Computed values

Formula, Space group, Case, Functional, Remark, Result, experimental value
monoclinic ordered Ge₀.₅Si₀.₅O₂, "P2₁, monoclinic", "(100) facet, 4.3 Å film", LDA, -, ionization potential (IP) 8.6 eV, -
TaMo3S8, Pmm2, "neutral S-on-Mo antisite (site 2 of 3), 24-atom cell", LDA, -, mean density of states in a window of roughly ±0.4 eV centred on EF 0.373 states/eV per atom, -
hexagonal ordered In₀.₅Ga₀.₅Te, "P6̄m2, hexagonal", "Hg substitutional on In (Hg(In)), 1 in 8", LDA, doubtful: it includes the strain energy of another functional's geometry, substitutional energy 0.6 eV, -
tetragonal TiMoN, "I4̄m2, tetragonal", "(100) facet, 6.4 Å film", PBE, -, work function Φ 3.9 eV, -
beta-zinc pyrovanadate, -, "(110) facet, 15.1 Å film", PBEsol, -, electron affinity 5.3 eV, -
hexagonal ordered In₀.₅Ga₀.₅S, "P6₃mc, hexagonal", "neutral vacancy on the In sublattice (V(In)), under +1.5% of biaxial strain in the (0001) plane, 32-atom cell", PBE+D3(BJ), -, average outward relaxation of the first-neighbor shell around the defect 0.060 Å; max. displacement of host atoms 1.191 Å, -
rhombohedral K₂BiSbO₆, "R3, rhombohedral", -, PBE, -, formation energy from the elements -1.4 eV/atom, -
CoNiSi2, P21, "(001) surface, 13.3 Å film", PET-OMAD-S (machine-learned potential), -, surface formation energy 1.4 J m⁻², -
rhombohedral Bi2Se3, R-3m, -, r²SCAN+D3(BJ), -, harmonic mean of the directional hole effective masses 0.282 mₑ, "hole mass = 0.25 m_e (density-of-states, from transport)"
BiSbSeTe₂, -, "neutral vacancy on the Bi sublattice (V(Bi)) in a sheet, 35-atom cell", SCAN, doubtful, work function Φ 5.3 eV, -
cubic Ba₂AgSb, "Fm3̄m, cubic", -, PBE0@PBE, -, computed min. direct gap 1.334 eV, -
SnPtS2Se2, P3m1, -, HSE06@PBE, "doubtful: the step to a band edge, which was taken from another method's bands, may not hold here", computed widest gap in the density of states around EF 0.895 eV; computed ε(lowest unoccupied) − ε(highest occupied) 0.895 eV, -
orthorhombic ThWB₄, "Cmmm, orthorhombic", -, r2SCAN, -, a 7.513 Å; cell length b 9.653 Å; c 3.762 Å, -
rhombohedral BiAlO₃, -, "(112̄0) facet, 10.8 Å film", PBE, -, electron affinity 3.3 eV, -
TiVCN, P4/mmm, "(110) surface, 10.4 Å film", r2SCAN, -, mean nearest-neighbour distance 2.029 Å; film thickness measured between the outermost atomic centers 8.600 Å; shortest interatomic distance 1.919 Å, -
Hf2SnS3O3, -, sheet, PBE, doubtful, ionization potential (IP) 5.9 eV, -
rhombohedral Al₄HfZrC₅, "R3m, rhombohedral", "neutral vacancy on the C sublattice (V(C)) (site 1 of 5), 33-atom cell, from the pure elements", PET-OMat-S (machine-learned potential), -, defect formation enthalpy ΔHf 0.9 eV, -
hexagonal diamond Si, P63/mmc, "(11-20) surface, 3.8 Å film, hydrogen-capped", PBE0@PBE, -, computed min. direct gap 4.633 eV, bulk Si (phase not stated): smallest direct gap = 3.4 eV (4 K)
trigonal Ti₃Ta₃C₄Si₂, "P3m1, trigonal", -, r2SCAN, -, mean density of states in a window of roughly ±0.4 eV centred on EF 0.343 states/eV per atom, -
orthorhombic ordered W₀.₅Mo₀.₅, "Cmmm, orthorhombic", "(010) facet, 9.0 Å film", r2SCAN, -, work function Φ 4.8 eV, -
monoclinic niobium diarsenide (NbAs₂), "C2/m, monoclinic", -, PBE, -, average volume per atom 18 Å³/atom, "volume = 18.01 Å³/atom (295 K, diffraction)"
monoclinic MgHfRe₂Fe₂, "Pm, monoclinic", -, PBEsol, -, mean density of states in a window of roughly ±0.4 eV centred on EF 0.911 states/eV per atom; spin polarization ratio near the Fermi energy -4.86 %; largest local magnetic moment (spin contribution) 1.147 Bohr magnetons, -
rhombohedral In₄AlP₃Sb₂, "R3m, rhombohedral", "(010) facet, 6.4 Å film", PBEsol, -, ionization potential (IP) 5.0 eV, -
monoclinic Ga₄Te₂SeS, "Pm, monoclinic", "free-standing 2D crystal, 2 layers", r2SCAN, -, computed bandgap 1.3 eV, -